DFT results

| Formula | Symmetry | Case | expt. | Method | Remark | Result |
|---|---|---|---|---|---|---|
| BaY$_{3}$Ru | P6$_{3}$/mmc | (10-10) slab, 13.4 Å film | - | HSE | - | work function 2.66 eV |
| Rh$_{2}$Sb | Pnma | - | - | r²SCAN | - | density of states within about 0.4 eV of the Fermi level 0.626 states/eV per atom |
| TiRh$_{2}$ | Pnma | (100) slab, 10.5 Å film | - | HSE12s | - | calculated band gap 0.00 eV |
| Pt$_{2}$PdCu$_{3}$ | P4/mmm | (110) slab, 5.8 Å film | - | GGA-PBEsol | - | work function 5.27 eV |
| hexagonal Na$_{3}$P | P6$_{3}$/mmc | - | volume = 23.32 Å³/atom (165 K, diffraction) | GGA-PBEsol | - | volume 23.1 Å³ per atom |
| SrCo$_{2}$Ga$_{2}$ | - | film with its surfaces parallel to the (100) planes, about 10 Å thick, with Al for the outermost Ga | - | GGA-PBEsol | - | net moment 0.12 μB per atom |
| Cu2HgSiSSe3 | Cm | (010) surface, 8.0 Å film | - | r²SCAN | - | surface energy 0.44 J/m² |
| Pd$_{6}$AuSn$_{12}$ | R-3 | neutral V$_\text{Sn}$ defect (4-fold site), 38-atom cell, from the pure elements | - | GGA-PBEsol | doubtful | defect formation energy 1.41 eV |